{"formula": "scheelite-type CaMoO4", "sg": "I4_1/a", "observed": "density 4.23 g/cm³ (powellite, specific gravity of mineral), a = 5.23, c = 11.44 Å", "xc": "r2SCAN", "density [g/cm³]": 4.274, "average nearest-neighbor distance [angstrom]": 1.888, "a-axis length [angstrom]": 5.226, "cell length c [angstrom]": 11.38, "average distance from Ca to its 8 nearest neighbors [angstrom]": 2.454}
{"formula": "rhombohedral Zr2CO", "sg": "R-3m", "xc": "r2SCAN", "product of resistivity and electron mean free path in the ab plane [10⁻¹⁶ Ω m²]": 9.544, "ρ × λ parallel to the c axis [10⁻¹⁶ Ω m²]": 30.71}
{"formula": "monoclinic ordered BaMnNiSb1.5As0.5", "sg": "C2", "xc": "vdW-DF-cx", "remark": "doubtful: it includes the strain energy of another functional's geometry", "ΔE_mix vs. I-4m2 BaMnNiAs2 and I-4m2 BaMnNiSb2 [meV atom⁻¹]": 4.751}
{"formula": "tetragonal Na2GeN2", "sg": "I4/mmm", "xc": "r2SCAN", "ΔH_f [eV atom⁻¹]": 0.06}
{"formula": "YLu2TaO7", "sg": "Cmcm", "xc": "r2SCAN+D3(BJ)", "remark": "doubtful", "electron effective mass m* [m_0]": 1.19}
{"formula": "trigonal CaLaNi2As2", "sg": "P-3m1", "xc": "r2SCAN", "density [g/cm³]": 6.204, "average nearest-neighbor distance [angstrom]": 2.607, "a-axis length [angstrom]": 4.075, "cell length c [angstrom]": 8.304, "average distance from the La site to its 12 nearest neighbors [angstrom]": 3.153}
{"formula": "orthorhombic AlO", "sg": "Imm2", "xc": "r2SCAN", "ε_∞ (isotropic average)": 4.038, "isotropically averaged refractive index n(λ → ∞)": 2.010}
{"formula": "trigonal Sn2PtSe6", "sg": "P-3m1", "xc": "r2SCAN+rVV10", "mean atomic volume [Å³/atom]": 24.6}
{"formula": "cubic TiV4W", "sg": "F-43m", "case": "under biaxial strain of +1% in the (001) plane", "xc": "PBEsol", "mean density of states in a window of roughly ±0.2 eV centred on E_F [states/eV per atom]": 1.511, "strain energy per atom [meV atom⁻¹]": 2.015, "half-trace of the in-plane stress tensor (compression negative) [GPa]": 2.297}
{"formula": "rhombohedral VMoF6", "sg": "R-3", "case": "uniaxial strain ε = +2.25% along [11-20]", "xc": "AM05", "magnetic moment per atom [Bohr magnetons per atom]": 0.62}
{"formula": "tetragonal ZrTiCuIn", "sg": "P4mm", "xc": "LDA", "remark": "doubtful", "mean Fermi velocity ⟨v_F⟩ [10⁵ m/s]": 2.515}
{"formula": "MgGa4", "sg": "I4/m", "xc": "PBEsol", "lowest ω_opt(Γ) (< 0 if imaginary) [1/cm]": 80.43, "ρ_ph(300 K) in the ab plane [uOhm cm]": 13.77, "phonon-limited resistivity along the c axis at room temperature [uOhm cm]": 12.32, "electron-phonon mass enhancement parameter λ": 1.172, "electronic MFP λ_e (T = 300 K) [nm]": 5.728}
{"formula": "LiFeBr4", "sg": "I-4", "xc": "HISS", "remark": "without LO-TO splitting", "maximum zone-center phonon frequency (no LO-TO splitting) [1/cm]": 310}
{"formula": "monoclinic PtSeSO8", "sg": "Cm", "xc": "r2SCAN+D3(BJ)", "remark": "without LO-TO splitting", "maximum zone-center phonon frequency (no LO-TO splitting) [1/cm]": 1346}
{"formula": "rhombohedral RbReCl6", "sg": "R-3", "case": "in the CsReCl6 lattice", "xc": "r2SCAN+D3(BJ)-ATM", "mean density of states in a window of roughly ±0.2 eV centred on E_F [states/eV per atom]": 0.532, "spin polarisation of the electronic states near the Fermi level [%]": 100, "maximum site-projected spin moment [Bohr magnetons]": 1.416}
{"formula": "orthorhombic Ti2CoPtNi2Zn2", "sg": "C222", "xc": "LDA", "mean atomic volume [Å³/atom]": 12.3}
{"formula": "rhombohedral KPtF6", "sg": "R-3", "xc": "optB88-vdW", "mean density of states in a window of roughly ±0.2 eV centred on E_F [states/eV per atom]": 1.252}
{"formula": "rhombohedral ZnSiN2", "sg": "R3m", "case": "under 15 GPa pressure", "xc": "PBE0", "computed lowest direct bandgap [eV]": 3.199}
{"formula": "trigonal TaWSe2Te2", "sg": "P3m1", "case": "under biaxial strain of -1% in the (0001) plane", "xc": "rVV10", "remark": "without LO-TO splitting", "maximum zone-center phonon frequency (no LO-TO splitting) [1/cm]": 258}
{"formula": "tetragonal AgHg2AlTe4", "sg": "I-42m", "xc": "PBEsol", "ΔH_f [eV atom⁻¹]": -0.22}
{"formula": "ScVO4", "sg": "Cmcm", "observed": "ScVO4 (I41/amd): optical gap 3.49 eV (77 K, lowest band of the luminescence excitation spectrum)", "xc": "DD-PBE0", "computed band gap E_g [eV]": 5.30}
{"formula": "cubic LaSc3S4", "sg": "Pm-3m", "case": "under biaxial strain of +0.75% in the (001) plane", "xc": "HSE12", "mean atomic volume [Å³/atom]": 20.1}
{"formula": "trigonal GaWCN", "sg": "P3m1", "xc": "r2SCAN", "density [g/cm³]": 9.503, "average nearest-neighbor distance [angstrom]": 1.993, "a-axis length [angstrom]": 3.143, "cell length c [angstrom]": 5.710, "average distance from the Ga site to its 4 nearest neighbors [angstrom]": 1.974}
{"formula": "cubic Al4AsBi3", "sg": "P-43m", "xc": "HSE06", "lowest ω_opt(Γ) (< 0 if imaginary) [1/cm]": 50.49}
{"formula": "monoclinic BaAs2P", "sg": "C2/m", "xc": "HSE06", "computed lowest direct bandgap [eV]": 1.526}
{"formula": "tetragonal Zr2CoAl8", "sg": "P4/mmm", "xc": "EAM (force field)", "remark": "doubtful: it relaxed to a cell whose proportions differ from the given one's by over 8%", "stiffness matrix element C44 [GPa]": 15.06, "Poisson's ratio (Hill)": 0.414, "polycrystalline longitudinal sound velocity [km s⁻¹]": 4.439, "speed of sound (shear waves, polycrystal) [km s⁻¹]": 1.698, "Debye temperature derived from elastic moduli [K]": 218.3}
{"formula": "tetragonal Hf2SnSb3", "sg": "P-4m2", "xc": "PET-OMat-S (machine-learned potential)", "bulk modulus K [GPa]": 84}
{"formula": "trigonal SrHfAs2O8", "sg": "P-3m1", "xc": "PET-OMat-S (machine-learned potential)", "mean atomic volume [Å³/atom]": 15.7}
{"formula": "tetragonal Al3BP4", "sg": "P-4m2", "case": "in the Ga3BP4 lattice", "xc": "MS0", "computed band gap E_g [eV]": 1.57}
{"formula": "Ag4Zn", "sg": "Immm", "xc": "PET-MAD-S 1.6 (machine-learned potential)", "bulk modulus K [GPa]": 87}
{"formula": "TiCrSi3C5", "sg": "P3m1", "xc": "SevenNet-0 (machine-learned potential)", "bulk modulus K [GPa]": 180}
{"formula": "monoclinic PbGe2Cl6", "sg": "C2/m", "xc": "LAK", "computed band gap E_g [eV]": 3.32}